PbSi2 (No. 12) | DFT-PBE | volume: 27 A^3/atom
Hf2Zr2NbC3N2 (No. 44) | DFT (r2SCAN) | volume: 12 A^3/atom
WAl5 (No. 182) | DFT (r2SCAN) | volume: 15 A^3/atom
Fe2Co3Pt3 (No. 99), +1% [100] uniaxial strain | PET-OMat-S (machine-learned potential) | volume: 13 A^3/atom
rubidium trifluoromethanolate (RbCOF3) (No. 14) | SevenNet-l3i5 (machine-learned potential) | volume: 17 A^3/atom
InVP2Br2 (No. 187), under biaxial strain of -1% in the (0001) plane | DFT (LDA) | volume: 21 A^3/atom
rock-salt caesium chloride (No. 225) | revPBE | volume: 44 A^3/atom [expt.: volume 43.24 Å³/atom (diffraction)]
Sn4Ge9Pb3 (No. 156) | PET-OMAD-S (machine-learned potential) | volume: 29 A^3/atom